Computed values

| Crystal | Symmetry | Case | measured | Functional | Remark | Total magnetic moment per atom [Bohr magnetons per atom] |
|---|---|---|---|---|---|---|
| tetragonal Ti4Al | I4/m, tetragonal | using the Zr4Al cell parameters | - | optB88-vdW | - | 0.16 |
| cubic Mn2CoSn | F-43m, cubic | biaxial ε_∥ = -2%, (111) plane | unstrained Mn2CoSn (F-43m): saturation moment per atom 0.745 μB (polycrystal, 5 K, SQUID) | PBEsol+SOC | doubtful: the run may have ended in a false, metastable or unconverged electronic or spin state | 1.87 |
| L12 Fe3Pt | Pm-3m | +3% biaxial strain in the (111) plane | unstrained Fe3Pt (Cu3Au type, Pm-3m): saturation moment per atom 2.24 μB (0 K, ordered state) | r2SCAN | - | 2.35 |
| tetragonal Mn3CoNi2 | P4/mmm, tetragonal | - | - | PBEsol | - | 2.19 |